{"formula": "CsCu2Br3", "sg": "Cmcm", "case": "+1% uniaxial strain along [010]", "xc": "HSE03", "calculated smallest direct gap [eV]": 2.820, "measured": "unstrained CsCu2Br3 (Cmcm): optical gap 3.89 eV (powder, photoluminescence excitation peak at room temperature)"}
{"formula": "wurtzite CuCl", "sg": "P63mc", "case": "-1.6% uniaxial strain along [1-100]", "xc": "PET-OMAD-S+D3(BJ) (machine-learned potential)", "remark": "without LO-TO splitting", "highest Γ-point phonon frequency [cm^-1]": 294, "measured": "unstrained CuCl (F-43m): highest zone-centre phonon 173 cm⁻¹ (single crystal, 80 K, Raman)"}
{"formula": "hP12-WB2", "case": "-0.8% biaxial strain in the (10-10) plane", "xc": "r²SCAN", "unit-cell parameter c [Å]": 13.87, "crystal density [g cm⁻³]": 12.57, "average distance from each atom to its closest neighbor [Å]": 1.929, "shortest center-to-vertex distance in the W coordination polyhedron [Å]": 2.205, "distance from W to its farthest first-shell neighbor [Å]": 2.361, "out-of-plane strain normal to (10-10) [%]": 0.425, "measured": "unstrained WB2 (P63/mmc): a = 2.984, c = 13.886 Å (polycrystal, powder XRD); unstrained WB2 (hexagonal): density 12.75 g/cm³"}
{"formula": "MoS2", "case": "sheet", "xc": "GGA-PBEsol", "ionization energy [eV]": 5.90}
{"formula": "Mn2FePtPd4", "sg": "Pmm2", "xc": "MACE-MPA-0 (machine-learned potential)", "remark": "not the ground state", "Voigt–Reuss–Hill shear modulus [GPa]": 64.81, "Hill Young's modulus E_H [GPa]": 170.5, "Poisson's ratio from the Hill-averaged bulk and shear moduli": 0.316, "longitudinal acoustic velocity (polycrystalline average) [km/s]": 4.683, "transverse acoustic velocity v_T in polycrystalline form [km/s]": 2.431, "elastic Debye temperature θ_D [K]": 329.3}
{"formula": "Y2InVO7", "sg": "Cm", "xc": "PET-OMat-S+D3(BJ) (machine-learned potential)", "Voigt–Reuss–Hill shear modulus [GPa]": 26.90, "Hill Young's modulus E_H [GPa]": 73.99, "Poisson's ratio from the Hill-averaged bulk and shear moduli": 0.375, "longitudinal acoustic velocity (polycrystalline average) [km/s]": 5.535, "transverse acoustic velocity v_T in polycrystalline form [km/s]": 2.475, "elastic Debye temperature θ_D [K]": 332.3}
{"formula": "NbWS4", "sg": "P-6m2", "case": "+1% biaxial strain in the (0001) plane", "xc": "optB86b-vdW", "D(E) averaged from about 0.2 eV below to about 0.2 eV above E_F [states/eV per atom]": 0.438}
{"formula": "ZnHg4S5", "sg": "I-4m2", "xc": "Stillinger-Weber (force field)", "lowest q = 0 optical phonon frequency ν_opt (minus sign if imaginary) [cm^-1]": 35.29}
{"formula": "ZnGeN2", "sg": "R3m", "xc": "PET-MAD-S 1.6 (machine-learned potential)", "ΔE_f [eV atom⁻¹]": -0.19}
{"formula": "In4NP2As", "sg": "R3m", "xc": "r²SCAN", "ΔE_f [eV atom⁻¹]": -0.16}
{"formula": "cubic SrCl2", "case": "-2% biaxial strain in the (001) plane", "xc": "r2SCAN+D3(BJ)-ATM", "hole effective mass m_h* harmonically averaged over directions [m0]": 1.009, "E_strain [meV atom⁻¹]": 6.236, "average of the two in-plane principal stresses (tension taken as positive) [GPa]": -1.825}
{"formula": "SnPbSi6", "sg": "R3m", "case": "-0.5% biaxial strain in the (0001) plane", "xc": "GFN1-xTB (tight binding)", "average volume per atom [Å3/atom]": 24.5}
{"formula": "rutile-type CaBr2", "sg": "P42/mnm", "case": "at 2 GPa", "xc": "GLLB-SC", "hole effective mass m_h* harmonically averaged over directions [m0]": 1.726}
{"formula": "CaGeO3 perovskite", "sg": "Pnma", "xc": "DFT-LDA", "average volume per atom [Å3/atom]": 10.1, "measured": "volume 10.32 Å³/atom (diffraction)"}
{"formula": "PbGeO2", "sg": "Cm", "xc": "DFT-LDA", "m_e* [m0]": 0.48}
{"formula": "KTiS2", "sg": "R-3m", "case": "-3% biaxial strain in the (11-20) plane", "xc": "GGA-PBEsol", "net magnetization [μB/atom]": 0.22}
{"formula": "Ni3Ag2CuSn2", "sg": "Pmm2", "case": "+2% biaxial strain in the (001) plane", "xc": "LAK", "D(E) averaged from about 0.2 eV below to about 0.2 eV above E_F [states/eV per atom]": 0.468}
{"formula": "gamma-Li3AsO4", "xc": "GGA-PBE", "ΔE_f [eV atom⁻¹]": -1.94, "measured": "Li3AsO4 (Pmn21): formation enthalpy -1702.4 kJ/mol (298.15 K)"}
{"formula": "VTa2C3", "sg": "P-3m1", "xc": "r²SCAN", "ΔE_f [eV atom⁻¹]": -0.65}
{"formula": "CsNaF2", "sg": "P4/mmm", "xc": "HSE06@PBE", "calculated electronic band gap [eV]": 5.89}
{"formula": "Pb2CGe", "sg": "P-4m2", "xc": "optB88-vdW", "ΔE_f [eV atom⁻¹]": 1.00}
{"formula": "HfZr2TiO8", "sg": "Pmm2", "xc": "PET-OMat-S (machine-learned potential)", "average volume per atom [Å3/atom]": 11.1}
{"formula": "MgIn2HfO6", "sg": "P-3m1", "case": "+0.75% uniaxial strain along [11-20]", "xc": "GGA-PBEsol", "lowest q = 0 optical phonon frequency ν_opt (minus sign if imaginary) [cm^-1]": 64.66, "mean high-frequency relative permittivity": 4.901, "n_avg (long-wavelength limit, mean over directions)": 2.214}
{"formula": "Li5NbO5", "sg": "C2/m", "xc": "HSE06@PBE", "calculated smallest direct gap [eV]": 5.171}
{"formula": "SnC3O8", "sg": "C2", "xc": "GGA-PBEsol", "remark": "doubtful", "m_e* [m0]": 0.69}
{"formula": "wurtzite MnO", "case": "spins ferromagnetic", "xc": "GGA-PBEsol", "D(E) averaged from about 0.4 eV below to about 0.4 eV above E_F [states/eV per atom]": 0.213, "spin polarization ratio near the Fermi energy [%]": 14.90, "max. atomic spin moment m_s [μB]": 4.409, "measured": "MnO (Fm-3m): ordered moment 4.79 μB (for Mn)"}
{"formula": "Cd2TiSnO6", "sg": "R3", "xc": "GGA-PBEsol", "ΔE_f [eV atom⁻¹]": -1.92}
{"formula": "zinc blende SnC", "xc": "HSE06@PBE", "calculated smallest direct gap [eV]": 1.538}
{"formula": "Cu3TaAs2I2", "sg": "Cmm2", "case": "at 3 GPa", "xc": "r2SCAN0", "calculated smallest direct gap [eV]": 2.212}
{"formula": "GaSe", "case": "sheet, +3% uniaxial strain in its plane, at right angles to a shortest lattice vector", "xc": "r2SCAN+D3(BJ)-ATM", "E_strain [meV atom⁻¹]": 6.503, "2D uniaxial stress σ (positive in tension) [N/m]": 2.239}
{"formula": "MnFeCo6", "sg": "P4/mmm", "case": "+1.6% biaxial strain in the (110) plane", "xc": "vdW-DF-cx", "remark": "doubtful", "D(E) averaged from about 0.2 eV below to about 0.2 eV above E_F [states/eV per atom]": 1.288, "spin polarization ratio near the Fermi energy [%]": -45.14, "max. atomic spin moment m_s [μB]": 2.605}
{"formula": "19H-SiC", "sg": "P3m1", "case": "+3% uniaxial strain along [0001]", "xc": "Tersoff (force field)", "average volume per atom [Å3/atom]": 10.3, "measured": "unstrained SiC (P3m1): volume 10.34 Å³/atom (diffraction)"}